Simulation summary

Ti3MoN2 (Imm2), Ti_i× defect, -3% biaxial strain in the (001) plane ({001} in the parent tetragonal cell), 30-atom supercell, referenced to the pure elements by PET-MAD-S 1.6 (machine-learned potential) => E_form 3.95 eV
hexagonal close-packed Na (0001), film 15.5 angstroms in thickness by PBEsol (remark: doubtful) => nearest-neighbor distance averaged over all atoms 3.657 Å, shortest interatomic contact 3.657 Å
Li2Mg (Cmcm) by r2SCAN+D3(BJ) => formation enthalpy -0.03 eV/atom
MoPBr (P63mc) by r2SCAN+D3(BJ)-ATM => volume per atom 19.2 Å3/atom
HfZrSiGeO8 (Pm) by MACE-MPA-0 (machine-learned potential) => incompressibility 121 GPa
HfTi3O8 (I-42m) by AM05 (remark: doubtful: it includes the strain energy of another functional's geometry) => mixing energy relative to HfO2 and TiO2 in the P42/nmc structure -9.548 meV/atom
GaInPSb (11-20) (R3m), film 4.2 angstroms in thickness by MACE-MPA-0 (machine-learned potential) => E_surf 0.41 J m⁻²
L11 NiCu by PBEsol => mean Fermi velocity ⟨v_F⟩ 3.557 10⁵ m/s, largest on-site spin moment 0.227 Bohr magnetons
AgGaTe2 (I-42d) by SevenNet-l3i5+D3(BJ) (machine-learned potential) => incompressibility 44 GPa; vs lab value: bulk modulus 41.21 GPa (powder)
HfZrSe4 (P-3m1) by PBE0 => calculated largest gap near E_F 1.453 eV, calculated HOMO-LUMO energy gap ΔE_HL 1.453 eV
CsCl-type LiMg by PBE => incompressibility 26 GPa
Al5P2As3 (R3m) by PBE (remark: without LO-TO splitting) => highest phonon wavenumber at q = 0 (without LO–TO splitting) 437 cm-1
InTl2GaSe4 (110) (P2/m), film 13.6 angstroms in thickness by PBEsol => nearest-neighbor distance averaged over all atoms 2.599 Å, distance between the top and bottom atomic planes of the slab 13.70 Å, shortest interatomic contact 2.366 Å
bcc Mo by r²SCAN => average DOS within approximately ±0.2 eV of the Fermi level 0.562 states/eV per atom, mean Fermi velocity ⟨v_F⟩ 8.408 10⁵ m/s
ZrO2 (Pnma) by HSE06 => calculated smallest valence-to-conduction band gap at the same k-point 5.980 eV; vs lab value: ZrO2 (monoclinic, P21/c): smallest direct gap 5.3 eV (electron energy loss spectroscopy)
Ga3Se2S (Cm), nanosheet, 2L by PBE+D3(BJ) => ionization energy 5.61 eV
RuSe2 (001) (Pa-3), film 11.9 angstroms in thickness by HSE06@PBE => calculated smallest valence-to-conduction band gap at the same k-point 1.190 eV
ZrTiSn2S8, nanosheet by LAK (remark: doubtful: it includes the strain energy of another functional's geometry) => E_mix (reference: TiSnS4 and ZrSnS4 sheets of the same type) 4.216 meV/atom
SbPO4 (P21/m), nanosheet, thickness 1 layer by r2SCAN+rVV10 => electron affinity 1.99 eV
Ag (Fm-3m), C_i× defect, 27-atom supercell by PBE (remark: doubtful: the k-mesh, or the interpolation on it, may be too coarse) => average DOS within approximately ±0.4 eV of the Fermi level 0.315 states/eV per atom
Al2PAs (010) (Cm), film 9.9 angstroms in thickness by HSE06+D4 => ionization energy 6.01 eV
SiO2 (010) (Cc), film 4.3 angstroms in thickness by HSE06@PBE => ionization energy 9.69 eV; vs lab value: SiO2 (amorphous): ionisation energy 9.4 eV
Sn2S3Se (R-3m), Br_Se defect, substituted fraction x = 1/4 by PBE (remark: doubtful: it includes the strain energy of another functional's geometry) => energy of substitution -0.24 eV
BeZnO2 (I-42d), Bi_Zn defect, substituted fraction x = 1/8 by PBEsol => lattice constant a 4.364 Å, c 7.948 Å, average distance from the dopant site to its 4 nearest neighbors 2.220 Å, ΔV_atom/V_atom 5.112 %
Rb2PdAgF6 (I4/mmm), (100) surface, 12.2 Å film by PET-MAD-S 1.6 (machine-learned potential) => E_surf 0.45 J m⁻²
Co3FeNi2P4 (Pm) by PBE (remark: doubtful: the cell and its end members may not have kept one structure) => mixing energy relative to Co3Ni3P4 and Co3Fe3P4 in the Pmm2 structure -24.77 meV/atom
InGa3Al2N6 (P3m1), V_N× defect (site 1 of 6), 36-atom supercell by PBE (remark: doubtful) => net magnetic moment of the simulation cell (spin only) 0.125 Bohr magnetons, largest on-site spin moment 0.017 Bohr magnetons
Mg2Zn3CdO6 (Cm) by SevenNet-0 (machine-learned potential) => formation enthalpy -1.78 eV/atom
WMoTe4 (Cm), nanosheet, thickness 1 layer by PBE+D3(BJ) => formation enthalpy -0.03 eV/atom
SnGe (R-3m) by BLYP (remark: doubtful: it includes the strain energy of another functional's geometry) => formation enthalpy 0.12 eV/atom
InP, (110)-oriented film, approx. thickness 10 Å, N instead of the outermost P by AM05 (remark: doubtful: the gap is so narrow that the bands may be crossed or inverted) => calculated smallest valence-to-conduction band gap at the same k-point 0.186 eV
Sb2SeS2 (Pnma) by PBE+D3(BJ) => formation enthalpy -0.34 eV/atom